First-principles data

FeCu₄Ca₂LiO₈ [P-4m2] by r2SCAN+U => bulk modulus B 144 GPa
HfSr₂GeO₆ [I4₁22] by HSE06 => theoretical electronic band gap 4.42 eV
AgNaF₄ [I4/mcm] by r²SCAN => mean atomic volume 13.1 Å³/atom; vs experiment: volume = 13.50 Å³/atom (diffraction)
rock-salt CaTe [Fm-3m], no spin by r²SCAN => calculated density 4.29 g/cm^3, cohesive energy 4.10 eV/atom; vs experiment: CaTe (B1, Fm-3m): density = 4.33 g/cm³; CaTe (Fm-3m): cohesive energy = 662 kJ/mol (heats of formation)
Fe₆MnCo₃ZnGeO₁₆ [Cm] by r2SCAN+U => modulus of rigidity 69 GPa, Young's modulus (Y) 183 GPa
Mo₈Te₃ [C2/m], no spin by r2SCAN+rVV10 => mean atomic volume 20.4 Å³/atom
AlIrHf [Pnma] by r²SCAN => total magnetic moment per atom 0.00 μB/atom
Rh₂ZnO₅ [Imm2] by r²SCAN => maximum local magnetic moment 0.42 μB, J_s 0.27 T, magnitude of the spin polarization at the Fermi level 62 %, energy by which FM order is favored over the best competing order 6 meV per magnetic atom